## Al4GaInSc6N12 [Cm, monoclinic]
DFT-PBEsol results
hole eff. mass (directional harmonic avg.): 0.944 m_0

## ordered In0.75Ga0.25Bi [R-3m, rhombohedral]
MGGAC results
mean density of states in a window of roughly ±0.2 eV centred on E_F: 0.603 states/eV per atom

## Mg3Cd3S2Se4 [P3m1, trigonal], -3% strain along [11-20], no Poisson relaxation
PET-OMAD-S (machine-learned potential) results
strain-induced change in total energy: 5.325 meV per atom
applied uniaxial stress (σ > 0 for tension): -2.225 GPa

## AuY [Cmcm, orthorhombic]
PET-OMat-S (machine-learned potential) results
ΔH_f: -0.92 eV per atom

## ScY3O6 [R-3, rhombohedral], uniaxial [0001] strain of +4.5%
TPSSh results
calculated E_g: 5.42 eV

## Pb6SSe2Te3 [C2/m, monoclinic]
PET-MAD-S 1.6 (machine-learned potential) results
ΔH_f: -0.59 eV per atom

## Bi2SnAgTe4 [P2/m, monoclinic], P = 8 GPa
DFT-r2SCAN results
mean density of states in a window of roughly ±0.2 eV centred on E_F: 0.377 states/eV per atom

## Ta3Ru4Cu [Pmmm], +2% uniaxial strain along [001], other dimensions held
MACE-MPA-0 (machine-learned potential) results
strain-induced change in total energy: 7.096 meV per atom
applied uniaxial stress (σ > 0 for tension): 7.264 GPa

## AlCr3N2 [P63/mmc, hexagonal]
DFT-HSE06 results
mean density of states in a window of roughly ±0.4 eV centred on E_F: 0.259 states/eV per atom
spin polarisation near the Fermi level: 13.08 %
highest spin moment of any atom: 2.686 μ_B

## Ba2Ga3Al4Ge [P-4m2], +4.5% biaxial strain in the (001) plane, other dimensions held
DFT-PBEsol results
mean density of states in a window of roughly ±0.2 eV centred on E_F: 0.294 states/eV per atom
strain-induced change in total energy: 32.89 meV per atom
mean in-plane stress (negative in compression): 4.690 GPa

## BeCd2SSe2 [Cm]
DFT-HSE06 results
calculated E_g (direct): 2.254 eV
hole eff. mass (directional harmonic avg.): 0.372 m_0
G_Hill: 25.12 GPa
Hill Young's modulus E_H: 66.25 GPa
isotropic Poisson ratio (VRH): 0.319
longitudinal sound velocity v_l (polycrystalline): 4.328 km/s

## PbCa2Cl6 [P-31m, trigonal]
SOGGA11-X results
calculated E_g: 6.67 eV

## MnCd4S4Se [I-4, tetragonal], AFM stacking of FM (101) layers
DFT-r2SCAN results
density ρ: 4.667 g/cc
mean nearest-neighbor separation: 2.496 Å

## RuZrSr2O6 [Fm-3m, cubic]
DFT-r2SCAN results
mean density of states in a window of roughly ±0.2 eV centred on E_F: 0.250 states/eV per atom
spin polarisation near the Fermi level: -100 %
highest spin moment of any atom: 1.265 μ_B

## CrMnCa2F10 [P-1, triclinic], P = 6 GPa
DFT-HSE06 results
magnetic moment per atom: 0.50 μB per atom

## ZnFe4Ti [F-43m, cubic], biaxial ε_∥ = -0.8%, (110) plane
PET-OMat-S (machine-learned potential) results
strain-induced change in total energy: 1.594 meV per atom
mean in-plane stress (negative in compression): -2.574 GPa

## TiCu2MgSe4 [I-4, tetragonal]
DFT-PBEsol results
remark: doubtful
hole eff. mass (directional harmonic avg.): 0.979 m_0

## Mn3As2O8 [P-1, triclinic]
DFT-r2SCAN results
remark: not the ground state
ΔH_f: -1.70 eV per atom
experiment: Mn3As2O8 (phase not stated): formation enthalpy -2366.3 kJ/mol, or -1.8865 eV/atom (single crystal, 298.15 K)

## Au3Sc2Y [P4/mmm, tetragonal]
DFT-PBEsol results
reflectivity at 589 nm: 45.86 %
optical extinction coefficient at a wavelength of 589 nm: 2.113
optical extinction coefficient at a wavelength of 193 nm: 2.369

## Ir6LiAl5 [Cmmm], +1% uniaxial strain along [001]
DFT-PBEsol results
mean density of states in a window of roughly ±0.4 eV centred on E_F: 0.206 states/eV per atom
applied uniaxial stress (σ > 0 for tension): 3.205 GPa

## In2Au2Sb [P-3m1, trigonal], biaxial ε_∥ = -1%, (0001) plane
vdW-DF3-opt1 results
calculated E_g: 0.00 eV

## V2TiSrO8 [C2/m, monoclinic]
DFT (LDA) results
hole eff. mass (directional harmonic avg.): 2.144 m_0

## AlAsO4 [C2221]
DFT-r2SCAN results
density ρ: 3.026 g/cc
mean nearest-neighbor separation: 1.693 Å
a: 7.157 Å
unit-cell parameter b: 7.169 Å
unit-cell edge length c: 7.097 Å
average distance from the Al site to its 4 nearest neighbors: 1.748 Å
experiment: AlAsO4 (alarsite, P3121): density 3.32 g/cm³

## Pt2NiPdSe8 [P-1]
rVV10 results
remark: without LO-TO splitting
ω_max(Γ): 231 1/cm

## BiAlPb2O6 [I4/m, tetragonal]
OFR2 results
ΔH_f: -1.50 eV per atom

## Mn4TaTi3 [Fmmm, orthorhombic]
DFT-HSE06 results
mean density of states in a window of roughly ±0.4 eV centred on E_F: 0.922 states/eV per atom

## MnNb8 [I4/mmm, tetragonal]
DFT-r2SCAN results
mean density of states in a window of roughly ±0.2 eV centred on E_F: 1.143 states/eV per atom

## CsMnFeCl6 [P312]
DFT-PBEsol results
remark: not the ground state
density ρ: 2.850 g/cc
mean nearest-neighbor separation: 2.515 Å
a: 6.311 Å
unit-cell edge length c: 7.710 Å
average distance from the Fe site to its 6 nearest neighbors: 2.395 Å

## WTiS3Se [P3m1, trigonal], same cell size and shape as NbWS3Se
sX-LDA results
calculated E_g: 0.00 eV

## Mg3Be2Se2Te3 [R3m, rhombohedral]
DFT-r2SCAN results
m_e*: 0.25 m_0

## In3PAs2 [Immm, orthorhombic]
rVV10 results
calculated E_g: 0.00 eV
experiment: In3PAs2 (alloy, F-43m): band gap 0.7 eV (0 K, transmission edge and photoluminescence)

## IrMn4Ta5 [P4/mmm, tetragonal]
HLE17 results
mean density of states in a window of roughly ±0.2 eV centred on E_F: 0.684 states/eV per atom